DFT results

Ca₃Ti₂O₇ (I4/mmm) / vdW-DF-C09 / calculated minimum direct band gap: 2.310 eV [experiment: Ca3Ti2O7 (Cmc21): band gap = 3.94 eV (single crystal, 300 K, optical absorption)]
CsAuZnSe₂ (Cmme), shear strain of +2.25% between the [001] and [100] directions / HSE06 / calculated minimum direct band gap: 2.813 eV
BaCaO2 (P4/mmm) / GW (G₀W₀@r2SCAN) / calculated minimum direct band gap: 3.982 eV
scheelite-type ScVO₄ / HISS / calculated minimum direct band gap: 4.947 eV [experiment: ScVO4 (I41/amd): optical gap = 3.49 eV (77 K, lowest band of the luminescence excitation spectrum)]
CaIn₂SnO₆ (R3), P = 3 GPa / HSE06 / calculated minimum direct band gap: 3.585 eV
Be₂ZnCdTe₄ (Pm) / optPBE-vdW / calculated minimum direct band gap: 1.621 eV
Ag3SO4F (P-43m), -2% uniaxial strain along [110] / r2SCAN+D4 / calculated minimum direct band gap: 2.243 eV
RbRhTe₂ (R3̄m), at the lattice parameters of KRhTe₂ / SCAN / calculated minimum direct band gap: 0.894 eV
ordered In₁.₅Ga₀.₅S₃ (R3) / PBE0 / calculated minimum direct band gap: 2.284 eV
InAl₄As₄Sb (R3m) / HSEsol / calculated minimum direct band gap: 1.229 eV
alpha-BeI2 (Ibam) / TM / calculated minimum direct band gap: 4.123 eV
ZrHgSe₂ (R3̄m) / revM06 / calculated minimum direct band gap: 2.090 eV